DFT results

TPSS run on rhombohedral IrMo (space group No. 166) finished: calculated band gap = 0.0 eV; vs expt.: IrMo (Pmma): band gap 0 eV (a metal, no gap)
PBEsol run on monoclinic In2K2S3Te (space group No. 5), +2% biaxial strain in the (010) plane, other dimensions held finished: calculated smallest direct gap = 1.714 eV
GAM run on MgHgSn2As4 (space group I-4) finished: elastic constant C44 = 29.69 GPa, Poisson's ratio (Hill average) = 0.259, longitudinal speed of sound in a polycrystal = 3.631 km/s, transverse speed of sound in a polycrystal = 2.070 km/s, elastic Debye temperature = 219.4 K
HSE06 run on Ba2MnMoO6 (space group Fm-3m), at 10 GPa finished: net moment = 0.5 μB/atom
r2SCAN run on monoclinic MoNb3As6 (space group No. 8), at 12 GPa finished: lattice constant a = 13.19 Å, lattice constant b = 3.225 Å, lattice constant c = 9.656 Å, density = 8.020 g/cm³, mean distance to the nearest neighbour = 2.510 Å, shortest distance from Nb to its first shell of neighbours = 2.514 Å
r2SCAN+rVV10 run on tetragonal TlZn2Y2 (space group No. 127) (remark: doubtful) finished: density of states within about 0.2 eV of the Fermi level = 0.584 states/eV per atom
SevenNet-0 (machine-learned potential) run on tetragonal HfAc2N2S2 (space group No. 139) finished: energy of formation = -2.0 eV/atom
PET-OMat-S (machine-learned potential) run on trigonal Ni2Ti5Si2Ge2 (space group No. 156) finished: lowest optical phonon at the zone centre (negative if imaginary) = -75.93 cm⁻¹
r2SCAN run on trigonal Al6Hf10N (space group No. 162) finished: volume = 19 Å³/atom
HSE06 run on tetragonal CuIrNb2Ti2 (space group No. 123) finished: volume = 16 Å³/atom
rMS-RPBEl run on trigonal Al6CuIr3 (space group No. 156) (remark: doubtful: it includes the strain energy of another functional's geometry) finished: energy of formation = -0.7 eV/atom
PBEsol run on tetragonal magnesium germanium diphosphide (space group No. 122), +3% biaxial strain in the (001) plane, other dimensions held finished: mean electron mass = 0.37 m_e
r2SCAN run on tetragonal MoAl (space group No. 141) finished: volume = 15 Å³/atom
GAM run on orthorhombic AlGa2N3 (space group No. 21) finished: energy of formation = -0.4 eV/atom
HSE06+D3(BJ) run on C22H12S2 (space group P21), +4.5% shear strain between [010] and [100] (remark: doubtful: the cells may differ in a second way, such as a distortion that only some of them made, so their differences needn't come from the stated change) finished: mean electron mass = 1.45 m_e
PBEsol run on tetragonal Al4NiCo5Mo2 (space group No. 139) finished: elastic constant C33 = 262.8 GPa, elastic constant C44 = 167.9 GPa, Poisson's ratio (Hill average) = 0.279, longitudinal speed of sound in a polycrystal = 6.910 km/s, transverse speed of sound in a polycrystal = 3.829 km/s, elastic Debye temperature = 559.1 K
MACE-MPA-0 (machine-learned potential) run on BaPd2Si (space group Pmmn) finished: volume = 24 Å³/atom
TPSS run on TaAsP (space group P2/c) (remark: doubtful: it includes the strain energy of another functional's geometry) finished: energy of formation = -0.6 eV/atom
optPBE-vdW run on tetragonal MoBaSe4 (space group No. 88) finished: energy of formation = -0.9 eV/atom
r2SCAN run on orthorhombic TaBiPb2O6 (space group No. 25) finished: calculated smallest direct gap = 1.984 eV
rVV10 run on C20H8S2 (space group P21/c), at 6 GPa finished: volume = 9 Å³/atom; vs expt.: C20H8S2 (P21/c) at ambient pressure: volume 10.75 Å³/atom (173 K, diffraction)
PET-OMat-S (machine-learned potential) run on orthorhombic Nb5TaC6 (space group No. 38) finished: energy of formation = -0.2 eV/atom
HSE06 run on AcFeO6Br (space group P312), on the lattice of AcFeO6I (remark: doubtful) finished: calculated band gap = 1.1 eV
G0W0+BSE run on rhombohedral Ag2YNaCl6 (space group No. 146), at 6 GPa finished: binding energy of the lowest direct exciton = 0.843 eV, refractive index at 589 nm with excitons = 1.864